Calculated properties

With DFT (r2SCAN), we obtain for ScAuIn5 [P4/mmm] a formation enthalpy of -0.3 eV atom⁻¹.

Calculations on VIr3 [Pm-3m] (at 2 GPa) with DFT (LDA) yield a volume of 13 Å3/atom. Experimentally, VIr3 (Pm-3m) at ambient pressure has a volume of 13.83 Å³/atom (diffraction).

With hybrid DFT (HSE06), we obtain for Zr3Pt2NiGe3 [P3m1] (on the lattice of Ti3Pt2NiGe3) a mean nearest-neighbor separation of 2.483 Å and a mean first-shell distance at the Zr site of 2.637 Å.

Calculations on NbWB2 [Amm2] with DFT (r2SCAN) yield a volume of 11 Å3/atom.

Calculations on CSe2 [Pbcn] (at 2 GPa) with DFT (LDA) yield a volume of 23 Å3/atom.

With hybrid DFT (HSE06), we obtain for Y3PSb2 [P-3m1] (+1.5% (0001) biaxial strain) a calculated Eg of 0.0 eV.

With DFT (PBEsol), we obtain for LaPt12B6 [R-3m] a volume of 14 Å3/atom.

With DFT (LDA), we obtain for ordered NiGe0.5Si0.5 [P4/nmm] a volume of 12 Å3/atom.

Calculations on Cs2NaZnF6 [Fm-3m] (+1% biaxial strain in the (111) plane) with r2SCAN+SOC (remark: doubtful: the average over energy may be far from the value at the Fermi level itself, and can even change the other way) yield a DOS within ~0.2 eV of EF of 0.921 states/eV per atom.

Calculations on C3H6N8 [P-1] (pressure: 1 GPa) with r2SCAN+D3(BJ) yield a volume of 8 Å3/atom. In the lab, C3H6N8 (P-1) at ambient pressure shows a volume of 8.57 Å³/atom (150 K, diffraction).

Calculations on Ca2AgCuS2F2 [P-4m2] (fixed Sr2AgCuS2F2 cell) with GW (G₀W₀@PBE) yield a calculated Eg of 1.7 eV.

With hybrid DFT (HSE06), we obtain for chalcopyrite ZnSiAs2 a CBM effective mass of 0.34 m_0.

Calculations on CO2 [P42/mnm] with PBEsol+D3(BJ) (remark: doubtful) yield a mh* (harmonic average over directions) of 3.114 m_0.

With BEEF-vdW, we obtain for Ta3W2Mo [Cmmm] (remark: doubtful: it includes the strain energy of another functional's geometry) a formation enthalpy of -0.1 eV atom⁻¹.

Calculations on Hg3ZnSe3Te [Pmm2] with hybrid DFT (HSE06) yield a calculated Eg of 0.2 eV.

Calculations on Nb5Mn [P4/mmm] (+2% [100] uniaxial strain) with DFT (r2SCAN) yield a calculated Eg of 0.0 eV.